| formula | symmetry | system | lab value | method | volume [A^3/atom] |
|---|---|---|---|---|---|
| hexagonal VNb₂N₃ | P6̄2m | - | - | r²SCAN | 10.2 |
| trigonal SnSi₇C₈ | P3m1 | +1.6% (0001) biaxial strain | - | GFN1-xTB (tight binding) | 11.8 |
| tetragonal ZrVC₂ | P4/mmm | - | - | GGA-PBEsol | 10.8 |
| Cs3CuF5 | P4/mbm | - | - | MACE-MPA-0 (machine-learned potential) | 23.8 |
| rhombohedral Cs₆OBr₄ | R3̄c | -2.25% (101̄0) biaxial strain | - | PET-OMAD-S (machine-learned potential) | 40.2 |
| half-Heusler TiPtSn | - | +1.5% (001) biaxial strain | unstrained TiPtSn (F-43m): volume = 19.48 Å³/atom (diffraction) | r²SCAN | 20.0 |
| trigonal Ti₄Mo₂CN | P3̄m1 | - | - | GGA-PBE | 13.4 |
| cubic LiMgPtSn | F4̄3m | - | volume = 16.36 Å³/atom (diffraction) | GGA-PBEsol | 16.5 |
| Cu3NF3 | Pm-3m | - | - | GGA-PBE | 10.7 |
| tetragonal CoCu₂ | I4/mmm | -1% (110) biaxial strain | - | MACE-MPA-0 (machine-learned potential) | 11.5 |
| cubic WNiAl₂ | Fm3̄m | - | - | GGA-PBE | 13.9 |
| rhombohedral strontium titanate | R3m | +2.25% (112̄0) biaxial strain | unstrained SrTiO3 (Pm-3m): volume = 11.85 Å³/atom (diffraction) | PET-OMat-S+D3(BJ) (machine-learned potential) | 12.4 |